Simulation summary

Crystal; Symmetry; Case; Theory; Calculated minimum vertical band gap [eV]; observed
α-elemental nitrogen; Pa-3; at 4.5 GPa; HSE06+D3; 8.905; N2 (Pa-3): optical gap 8.5 eV (film, 6 K, VUV absorption)
BaSrBiAsO₆; R3; -; SCAN; 2.845; -
tetragonal scheelite bismuth vanadium tetraoxide; -; under biaxial strain of +3% in the (110) plane; optB88-vdW; 2.328; -
B3N2P; I-4m2; at 9 GPa; HSE; 2.659; -
intermetallic KRb₃Sr₄Bi₄; I4mm; (001) biaxial strain, ε_∥ = +3.6%, ε_⊥ = 0; optB88-vdW; 0.673; -
Cd₄Mg₃Se₂Te₅; R3m; fixed Hg₄Mg₃Se₂Te₅ cell; HSE; 1.481; -
zinc-blende magnesium selenide; -; under biaxial strain of +0.75% in the (111) plane; QSGW; 4.891; unstrained MgSe (zincblende, F-43m): band gap 4.0 eV
Ba₂TeCl₂; P-3m1; -; DFT-LDA; 3.031; -
beryllium silver tin sulfide BeAg₂SnS₄; I-4; -; mBJ; 1.821; -
KNaAsH; P3m1; -; AK13; 3.380; -
silver arsenide Ag₃As₁₁; Cm; under biaxial strain of +2% in the (001) plane; optB88-vdW; 0.753; -
rubidium potassium lanthanum chloride RbK₂LaCl₆; R3; +1.5% uniaxial strain parallel to [0001]; rSCAN; 5.286; -
Ga₅As₄Sb; I-4m2; -; r2SCAN0; 1.910; -
SnSe₂O₆; P2₁/c; -; HSE; 5.255; -
Zn₃S₂Te; P3m1; under biaxial strain of -1% in the (0001) plane; HSE; 1.226; -
Sr₄O₂SBr₂; C2/m; -; GGA-PBEsol; 2.411; -